Task: estimate the PET-MAD-S 1.6 (machine-learned potential) result for TiGeSi (F222).
Answer: volume per atom 14.8 Å³ per atom

Q: What does PET-OMAD-S (machine-learned potential) give for the (010) surface plane of Ga2AlAs3 (Imm2) (6.0 Å film)?
A: The surface energy per unit area is 0.66 J/m².

Task: estimate the GGA-PBE result for Ag4In7Bi (Amm2) (remark: doubtful).
Answer: mean density of states in a window of roughly ±0.4 eV centred on EF 0.394 states/eV per atom

Q: What does PW91 give for MgCd (Amm2)?
A: The mean density of states in a window of roughly ±0.4 eV centred on EF is 0.275 states/eV per atom.

Q: What does PET-OMat-S (machine-learned potential) give for the (100) surface of PdNi3 (Pmmn) (4.1 Å film)?
A: The surface energy per unit area is 1.66 J/m².

Task: estimate the GW (G0W0@PBE) result for Li3Al2GaO6 (C2/m).
Answer: calculated Eg 7.47 eV

Task: estimate the r2SCAN+rVV10 result for MoCrO5S (Pm).
Answer: calculated smallest direct gap 1.448 eV

Q: What does DFT-LDA give for a sheet of TaMoSe4 (Cm) (1 layer) (remark: doubtful: it includes the strain energy of another functional's geometry)?
A: The ΔHf is -0.71 eV atom⁻¹.

Task: estimate the SevenNet-0 (machine-learned potential) result for Cd5S2Se2Te (I-4m2).
Answer: ΔHf -0.59 eV atom⁻¹

Task: estimate the GGA-PBE result for K2WBr6 (Fm-3m).
Answer: ρ 4.184 g/cc, mean nearest-neighbour distance 2.806 angstrom, lattice parameter along the a axis 10.56 angstrom and mean nearest-neighbor distance dNN(Br) 2.541 angstrom

Q: What does GGA-PBEsol give for the (101) surface plane of CuAl2-type FeSn2 (6.1 Å film) (remark: not the ground state)?
A: The mean density of states in a window of roughly ±0.2 eV centred on EF is 0.813 states/eV per atom, the spin polarisation near the Fermi level is -34.91 % and the maximum local spin moment is 2.082 μB.

Q: What does PET-MAD-S 1.6 (machine-learned potential) give for a neutral Si(Ir) center in YIr2Si2 (I4/mmm) (25-atom cell, from the pure elements)?
A: The energy of formation is 2.56 eV.

Q: What does WC give for the (0001) surface plane of hcp Ru (12.9 Å film)?
A: The mean density of states in a window of roughly ±0.2 eV centred on EF is 1.024 states/eV per atom.

Q: What does GGA-PBE give for Ga substituting for Si (site 2 of 2) in VSiC2 (P3m1) (1 in 8) (remark: doubtful: the average over energy may be far from the value at the Fermi level itself, and can even change the other way)?
A: The mean density of states in a window of roughly ±0.4 eV centred on EF is 0.434 states/eV per atom.

Task: estimate the EAM (force field) result for the (010) surface of TiPtCuAl3 (Amm2) (5.5 Å film).
Answer: surface energy per unit area 1.34 J/m²

Q: What does DFT-LDA give for a neutral Vac(C) center (site 1 of 3) in GeSi3C3Sn (P3m1) (32-atom cell)?
A: The mean outward displacement of first-shell atoms from the defect site is -0.213 angstrom and the largest displacement magnitude among host-lattice atoms is 0.948 angstrom.

Q: What does DFT-LDA give for the (010) surface of Bi3SbS2Te4 (Cm) (6.3 Å film)?
A: The mean nearest-neighbour distance is 2.731 angstrom, the vertical distance between the film's topmost and bottommost nuclei is 6.908 angstrom and the minimum nearest-neighbour distance is 2.359 angstrom.

Q: What does WC give for Si3GeN4O2 (P1) (remark: doubtful: it includes the strain energy of another functional's geometry)?
A: The ΔHf is -1.39 eV atom⁻¹.

Q: What does PBE+D3 give for a 2D slab of BiSbSeTe2 (P2_1/m) (1 layer)?
A: The ionisation energy is 5.14 eV.

Task: estimate the DFT-LDA result for a B(Si) center in beta-SiC (1 in 27).
Answer: energy of substitution 2.52 eV

Q: What does GGA-PBE give for a (100) film of GaAlN2 (about 10 Å thick ({11-20} on the underlying hexagonal axes))?
A: The electron affinity is 3.54 eV.

Task: estimate the SCAN result for In6P2As3Sb (Cm) (remark: doubtful: it includes the strain energy of another functional's geometry).
Answer: ΔHf -0.29 eV atom⁻¹

Q: What does PET-OMat-S (machine-learned potential) give for a neutral Vac(As) center (site 2 of 5) in In3Ga3As5Sb (P3m1) (48-atom cell, from the pure elements)?
A: The energy of formation is 2.59 eV.

Q: What does DFT-LDA give for Rb2TeBrCl5 (I4mm)?
A: The ρ is 3.704 g/cc, the mean nearest-neighbour distance is 2.761 angstrom, the lattice parameter along the a axis is 7.048 angstrom, the unit-cell parameter c is 10.03 angstrom, the mean nearest-neighbor distance dNN(Cl) is 2.526 angstrom and the mean nearest-neighbor distance dNN(Br) is 2.659 angstrom.

Task: estimate the PBE+D3(BJ) result for a neutral Vac(As) center (site 4 of 6) in GaB5As6 (Cm) (36-atom cell).
Answer: cell spin magnetic moment 1 μB and maximum local spin moment 0.722 μB

Q: What does rev-vdW-DF2 give for a 2D slab of TaWMo2S8 (Cm) (2 layers)?
A: The mean density of states in a window of roughly ±0.2 eV centred on EF is 0.312 states/eV per atom.

Q: What does SevenNet-0 (machine-learned potential) give for a neutral Vac(Te) center in Ni2SbTe2 (P6_3/mmc) (30-atom cell, from the pure elements) (remark: doubtful: it includes the strain energy of another functional's geometry)?
A: The energy of formation is 1.14 eV.

Q: What does r²SCAN give for CaCl2 (Fm-3m)?
A: The volume per atom is 25.1 Å³ per atom.
When CaCl2 (Pnnm) is measured, the volume is 28.09 Å³/atom (diffraction).

Task: estimate the PBEsol+D3(BJ) result for a neutral Al vacancy (site 2 of 4) in Ga4Al4P7As (P3m1) (48-atom cell, from the pure elements) (remark: doubtful: it includes the strain energy of another functional's geometry).
Answer: energy of formation 4.96 eV

Q: What does GGA-PBE give for a Ga(Ge) center in Ge (R-3m) (under +1.6% of biaxial strain in the (111) plane, 3.12% Ga)?
A: The lattice parameter along the a axis is 4.141 angstrom, the unit-cell parameter c is 9.941 angstrom, the mean distance between the dopant and its 4 nearest neighbours is 2.502 angstrom and the relative change in volume per atom is 0.134 %.

Q: What does GGA-PBEsol give for a neutral Vac(Zn) center in spinel ZnIn2O4 (28-atom cell)?
A: The calculated occupied-unoccupied gap is 0.000 eV.

Task: estimate the GGA-PBE result for a neutral Cd(Hg) center in Cd5Hg2SeTe6 (Imm2) (28-atom cell).
Answer: calculated occupied-unoccupied gap 0.149 eV and calculated largest gap near EF 0.335 eV